DFT results

SevenNet-0 (machine-learned potential) gives SrNa$_{2}$SeS in C2/m, No. 12 a mean atomic volume of 26.7 Å³ per atom. r²SCAN predicts that CuGaSn$_{2}$O$_{6}$ in R3, No. 146 has a mean atomic volume of 11.4 Å³ per atom. LDA gives LaSn$_{2}$O$_{6}$ in I$\bar{4}$2m, No. 121 a mean atomic volume of 13.8 Å³ per atom. PBEsol predicts that WCo2Pt in Cmcm has a mean atomic volume of 12.5 Å³ per atom. Experimentally, KIO2F2 (Pca21) has a volume of 17.53 Å³/atom (diffraction). PBEsol predicts that potassium difluoroiodate in Pca2$_{1}$, No. 29 has a mean atomic volume of 17.3 Å³ per atom. PET-OMat-S (machine-learned potential) gives NiPd$_{3}$Au$_{3}$Al in C2/c, No. 15 a mean atomic volume of 15.5 Å³ per atom. BEEF-vdW predicts that cobalt monosilicide in C2/m, No. 12 has a mean atomic volume of 11.9 Å³ per atom. PBEsol gives W$_{3}$Si$_{4}$ in I4/mmm, No. 139 a mean atomic volume of 13.7 Å³ per atom. HSE06 predicts that CuAgSb$_{2}$S$_{4}$ in Pmn2$_{1}$, No. 31 has a mean atomic volume of 22.5 Å³ per atom. Measurements on TiH2 (Fm-3m) find a volume of 7.25 Å³/atom (diffraction). r²SCAN gives δ-TiH2 in Fm-3m a mean atomic volume of 7.1 Å³ per atom. r²SCAN gives Sr$_{4}$SnO$_{6}$ in R$\bar{3}$c, No. 167 a mean atomic volume of 15.6 Å³ per atom. r²SCAN predicts that Ca$_{4}$Mg$_{6}$ZnIn$_{3}$ in P1, No. 1 has a mean atomic volume of 26.4 Å³ per atom. Experimentally, Cu2HgGeS4 (I-42m) has a volume of 19.84 Å³/atom (diffraction). PBEsol predicts that Cu2HgGeS4 in Fmm2 has a mean atomic volume of 19.5 Å³ per atom. r²SCAN predicts that Sn$_{2}$OFBr in Cmme, No. 67 has a mean atomic volume of 20.5 Å³ per atom. In the lab, BaAu2Sn2 (P4/nmm) shows a volume of 25.76 Å³/atom (273 K, diffraction). r²SCAN gives BaAu$_{2}$Sn$_{2}$ in P4/nmm, No. 129 a mean atomic volume of 26.4 Å³ per atom. HSE06 predicts that BaHfWN$_{4}$ in P2$_{1}$/m, No. 11 has a mean atomic volume of 16.8 Å³ per atom.